First-principles data

formula  space group  measured  theory  result
Bi2O2Te  I4/mmm  Bi2O2Te (I4/mmm): electron mass = 0.1 m_e (nanostructure, in the basal plane, Shubnikov-de Haas oscillations)  r2SCAN meta-GGA  effective mass of conduction electrons within the a–b plane 0.17 m_e; electron effective mass m_e* along the c direction 0.20 m_e
RbKAgF6  Cm  -  r2SCAN meta-GGA  electron effective mass along the b axis 2.2 m_e; electron effective mass along [100] 8.4 m_e
YInSe3  R3m  -  r2SCAN+rVV10  effective mass of conduction electrons within the a–b plane 0.20 m_e; electron effective mass m_e* along the c direction 0.23 m_e
Tl4CeS4  C2/m  -  r2SCAN+rVV10  electron effective mass along the b axis 15 m_e
Ba2LuS3Br  P4/nmm  -  r2SCAN+rVV10  effective mass of conduction electrons within the a–b plane 0.26 m_e
Rb2NiFeS4  Fddd  -  r2SCAN+rVV10  electron effective mass along [100] 1.5 m_e; electron effective mass along the b axis 1.6 m_e; electron effective mass m_e* along the c direction 7.0 m_e
BaBi2F12  P1  -  r2SCAN+rVV10  m_e* at 2° from b 1.0 m_e; electron effective mass at 24° from the a axis 1.4 m_e; electron mass 13° off the ab-plane normal 1.6 m_e
KCdAsCl6  P312  -  r2SCAN+rVV10  effective mass of conduction electrons within the a–b plane 1.8 m_e; electron effective mass m_e* along the c direction 1.1 m_e
C4H8Cd3N6O10S2  P21/c  -  r2SCAN+rVV10  electron effective mass at 6° from the c axis 0.49 m_e; electron effective mass along the b axis 0.72 m_e; CB effective mass m_e* at 6° from the a* direction 0.74 m_e
BaCa6O(AsO4)4  R-3m  -  r2SCAN meta-GGA  effective mass of conduction electrons within the a–b plane 0.52 m_e; electron effective mass m_e* along the c direction 0.47 m_e
RbCaGeBr5  C2/c  -  r2SCAN+rVV10  electron effective mass at 16° from the c axis 0.74 m_e; electron effective mass along the b axis 2.7 m_e; CB effective mass m_e* at 16° from the a* direction 2.8 m_e
BaAu2GeTe2S2  C2  -  r2SCAN+rVV10  electron effective mass at 15° from the c axis 0.49 m_e; electron effective mass along the b axis 0.60 m_e; CB effective mass m_e* at 15° from the a* direction 1.3 m_e
RaIrCl6  C2/c  -  r2SCAN+rVV10  CB effective mass m_e* at 6° from the a* direction 14 m_e; electron effective mass along the b axis 20 m_e
Cs3LiIrO4  C2/c  -  r2SCAN meta-GGA  electron mass 21° off the ab-plane normal 17 m_e; electron effective mass along the b axis 19 m_e; electron effective mass along a direction 5° from [10−1] 31 m_e
NaFeP2O8  P-1  -  r2SCAN+U  electron effective mass along [100] 9.6 m_e
FeAsO4  Imma  -  r2SCAN+U  electron effective mass along [100] 7.3 m_e